RuSiON5H12F7 (Pc): theory against experiment

Volume: calculated: r²SCAN+rVV10 8.72 Å³/atom | experiment: 8.91 Å³/atom (100 K, diffraction)